crystal; space group; functional; V/N [Å3/atom]; expt.
Li2PoF6; P-31m; DFT (r2SCAN); 11.8; -
SrAl(HF2)F4; C2; DFT (r2SCAN); 11.4; -
defect stannite CdIn2Te4; -; r2SCAN+rVV10; 35.1; CdIn2Te4 (I-4): volume = 34.10 Å³/atom (diffraction)
Pt5AlP; P4/mmm; DFT (r2SCAN); 14.9; -